tetragonal TlInTe2 [I4/mcm], on the r2SCAN+rVV10 structure by G0W0 and the Wannier-Mott model, for the lowest exciton, which may be dark or indirect (remark: estimated for the indirect exciton, with the direct one at 1.38 eV, and with the binding by the Wannier–Mott model) → computed optical gap 1.17 eV [measured: band gap 0.86 eV (indirect)]
beta-Mo2N by DFT-PBE → G (polycrystalline average) 95.8 GPa, orientation-averaged Young's modulus 259 GPa, polycrystalline Poisson's ratio ν 0.352, C11 556 GPa, C12 134 GPa, C13 220 GPa [measured: Mo2N (fcc, Fm-3m): Young's modulus 401 GPa (film, nanoindentation)]
ZnCr2O4 [Fd-3m] by AM05 (remark: without LO-TO splitting) → top zone-centre optical mode 662 cm^-1 [measured: highest zone-centre phonon 688 cm⁻¹ (cubic spinel, single crystal, 300 K, Raman scattering)]
scheelite-type CaMoO4 by rVV10 (remark: without LO-TO splitting) → top zone-centre optical mode 844 cm^-1 [measured: highest zone-centre phonon 879 cm⁻¹ (spontaneous Raman)]
Si, on the r2SCAN structure by DD-RSH-CAM → computed minimum direct band gap 3.25 eV [measured: smallest direct gap 3.4 eV (300 K)]
alpha-CoI2 [P-3m1], on the r2SCAN+U+rVV10 structure by G0W0@r²SCAN+U → computed minimum direct band gap 3.31 eV
defect chalcopyrite HgGa2S4 by revTPSS → computed E_gap 1.74 eV [measured: band gap 2.84 eV (defect chalcopyrite, 298 K)]
Heusler Co2TiSn [Fm-3m, no. 225] by r²SCAN+D4 → Co spin moment 1.24 μB, Ti spin moment 0.22 μB [measured: ordered moment 1.03 μB (for Co, Moment per Co)]
scheelite-type PbWO4 [I41/a, no. 88] by B3LYP → volume 15.8 Å³ per atom [measured: volume 14.87 Å³/atom (1 K, diffraction)]
Ti2InC MAX phase by r²SCAN0 → volume 14.7 Å³ per atom
tetragonal TlInSe2 [I4/mcm, no. 140], on the r2SCAN+rVV10 structure by r²SCAN0 → computed E_gap 1.99 eV [measured: band gap 1.21 eV (single crystal, indirect)]
X2-Y2SiO5 [C2/c, no. 15] by PBE0 → static dielectric constant ε_0 10.7 [measured: static permittivity 10.39 (monoclinic, single crystal, along b, 296 K, multi-mode whispering gallery microwave resonator)]